Computed values

| crystal | symmetry | case | theory | remark | result | experiment |
|---|---|---|---|---|---|---|
| Al₅InP₆ | No. 156 | neutral phosphorus vacancy (site 2 of 6), 48-atom cell | DFT-HSE06 | doubtful | net spin moment of the cell 0.500 μB; largest spin moment on one atom 0.040 μB | - |
| Re₆V₂ZrHf₃ | No. 156 | - | SevenNet-l3i5 (machine-learned potential) | - | bulk modulus 232 GPa | - |
| NbCuO₃ | No. 167 | (112̄0) surface, 10.3 Å film | AM05 | - | electron affinity 4.56 eV | - |
| InScYN₃ | No. 44 | - | DFT-PBE | - | theoretical smallest direct gap 1.551 eV | - |
| Ge₆As₅P | - | sheet | revPBE | - | formation energy -0.05 eV/atom | - |
| Ti₂SrBaO₆ | No. 99 | substitutional sodium impurity at the strontium site, 1 in 4 | MACE-MPA-0 (machine-learned potential) | - | substitution energy 3.82 eV | - |
| MgZnO2 | R-3m | neutral O vacancy, 28-atom cell, from the pure elements | DFT-PBEsol | - | formation energy 5.18 eV | - |
| HfSiO4 | I41/amd | - | DFT-PBEsol | - | volume 10.7 Å³/atom | volume = 10.73 Å³/atom (diffraction) |
| CaCdO2 | P4/mmm | neutral Cd-on-Ca antisite, 32-atom cell, from the pure elements | DFT-PBEsol | - | formation energy 3.99 eV | - |
| LiSbSe₂ | No. 11 | - | DFT-PBE | - | highest zone-centre vibration of the computed cell 218.6 cm⁻¹ | - |
| Co₃SrBa₂O₆ | No. 5 | - | PET-OMat-S (machine-learned potential) | - | transverse speed of sound in a polycrystal 2.327 km/s; elastic Debye temperature 303.7 K | - |
| B2 SiRu | - | (110) surface, 4.1 Å film | DFT-PBEsol | - | work function 4.91 eV | - |
| NiRuGe₂ | No. 4 | (001) surface, 9.5 Å film | SevenNet-l3i5 (machine-learned potential) | - | surface energy 1.47 J/m2 | - |
| ZrHf₂C₃ | No. 164 | neutral interstitial carbon, 24-atom cell, from the pure elements | DFT-PBE | doubtful: it includes the strain energy of another functional's geometry | formation energy 4.04 eV | - |
| alpha-quartz SiO₂ | No. 152 | (0001) surface, 11.0 Å film | Vashishta (force field) | - | surface energy 0.35 J/m2 | SiO2 (quartz, P3121): mean surface energy = 0.78 J/m² (powder) |
| Bi₂AuAgSr₂ | No. 187 | (112̄0) surface, 9.8 Å film | DFT-PBE | - | surface energy 0.56 J/m2 | - |
| MgAl2O4 spinel | Fd-3m | neutral Al vacancy, 28-atom cell | DFT-PBE | - | net spin moment of the cell 3 μB; largest spin moment on one atom 0.382 μB | - |
| GaYN₂ | No. 115 | - | DFT-PBEsol | - | lattice constant a 3.456 Å; lattice constant c 4.834 Å | - |
| PtMo | - | (100) film, about 11 Å thick ({0001} on the underlying hexagonal axes), with Ti for the outermost Mo | DFT-PBE | - | theoretical band gap 0.00 eV | - |
| GaInSSe | No. 160 | sheet, 1 layer | r2SCAN+D4 | doubtful | ionization energy 6.10 eV | - |
| Ti2Co3Al3 | R3m | (11-20) surface, 4.1 Å film | DFT-PBEsol | - | mean distance to the nearest neighbour 2.409 Å; distance between the film's outermost nuclei 2.897 Å; shortest distance between two atoms 2.140 Å | - |
| HfNI | - | neutral hafnium vacancy in a sheet, under -2% of biaxial strain in its plane, 24-atom cell, from the pure elements | PET-OMat-S (machine-learned potential) | - | formation energy 8.72 eV | - |
| MoW₃Se₄Te₄ | No. 8 | neutral tungsten vacancy (next to 5 Se and 1 Te), 24-atom cell, from the pure elements | DFT-r2SCAN | doubtful: it includes the strain energy of another functional's geometry | formation energy 4.04 eV | - |
| MoRu7 | Cmm2 | neutral Ru vacancy (site 4 of 4), 32-atom cell, Mo-rich | DFT-r2SCAN | doubtful: it includes the strain energy of another functional's geometry | formation energy 3.22 eV | - |
| C15b Cu₅Zr | - | neutral zirconium vacancy, 24-atom cell, Zr-rich | PET-OMAD-S (machine-learned potential) | - | formation energy 3.47 eV | - |
| NiTh | No. 62 | (100) surface, 13.9 Å film | DFT-PBEsol | - | work function 2.80 eV | - |
| skutterudite Ru₄EuP₁₂ | - | neutral interstitial europium, 34-atom cell, from the pure elements | DFT (LDA) | - | formation energy 2.73 eV | - |
| HgCdTe₂ | - | (11-20) film, about 9 Å thick ({110} on the underlying cubic axes) | DFT-HSE06 | - | theoretical smallest direct gap 1.639 eV | - |
| NbSiAs | No. 129 | (100) surface, 8.7 Å film | DFT-r2SCAN | - | surface energy 1.98 J/m2 | - |
| W2Se3S | Cm | - | PBE+D3(BJ) | - | highest zone-centre vibration of the computed cell 390.6 cm⁻¹; energy of mixing from WS2 and WSe2 in the R3m structure 2.763 meV/atom | - |
| Sn2SiGeO8 | Immm | - | DFT-PBE | doubtful | mean electronic relative permittivity 4.474 | - |
| In₃YN₄ | No. 221 | substitutional silicon impurity at the nitrogen site (next to 4 In and 2 Y), 1 in 16 | DFT (LDA) | - | density of states within about 0.4 eV of the Fermi level 0.196 states/eV per atom | - |